compound & symmetry & case & theory & remark & ω$_{max}$(Γ) [cm⁻¹] & expt. \\
\hline
WTe$_3$Se$_8$ & R$\bar{3}$m, no. 166 & at 3 GPa & rVV10 & without LO-TO splitting & 204 & - \\
B1 YN & - & -3% uniaxial strain along [001] & optB88-vdW & without LO-TO splitting & 310 & - \\
PbZnO$_2$ & Pnma, no. 62 & at 8 GPa & GGA-PBEsol & without LO-TO splitting & 523 & - \\
LaTiAu$_2$Zn & I$\bar{4}$m2, no. 119 & - & SevenNet-l3i5 (machine-learned potential) & without LO-TO splitting & 193 & - \\
AgCuSb & F-43m & - & BEEF-vdW & without LO-TO splitting & 162 & - \\
In$_4$BP$_2$Sb$_3$ & R3m, no. 160 & - & r2SCAN meta-GGA & without LO-TO splitting & 658 & - \\
gamma-TiCu & - & +3% biaxial strain in the (110) plane & HSE06 hybrid DFT & without LO-TO splitting & 302 & - \\
Rb$_2$LiLuF$_6$ & Fm$\bar{3}$m, no. 225 & - & GGA-PBEsol & without LO-TO splitting & 493 & - \\
ordered Ge$_{0.5}$Si$_{0.5}$C & R3m, no. 160 & +0.5% uniaxial strain along [0001] & r2SCAN meta-GGA & without LO-TO splitting & 893 & - \\
NiPtBr$_6$ & R$\bar{3}$, no. 148 & - & GGA-PBEsol & not the ground state; without LO-TO splitting & 216 & - \\
CH$_2$ClF & P2$_1$, no. 4 & at 2 GPa & rVV10 & without LO-TO splitting & 3149 & - \\
sphalerite (ZnS) & - & - & Stillinger-Weber (force field) & without LO-TO splitting & 473 & highest zone-centre phonon = 277 cm⁻¹ (Raman scattering at room temperature) \\
Cs$_2$SeI$_4$ & I4/mmm, no. 139 & -1.5% biaxial strain in the (001) plane & GGA-PBEsol & without LO-TO splitting & 153 & - \\
wurtzite CdTe & - & - & HSE06 hybrid DFT & without LO-TO splitting & 141 & CdTe (F-43m): highest zone-centre phonon = 141 cm⁻¹ (Raman scattering) \\
MgCdZn$_2$S$_4$ & Amm2, no. 38 & - & r²SCAN+D3(BJ)-ATM & without LO-TO splitting & 355 & - \\
Ga$_3$AlBN$_5$ & R3m, no. 160 & - & GGA-PBEsol & without LO-TO splitting & 1094 & - \\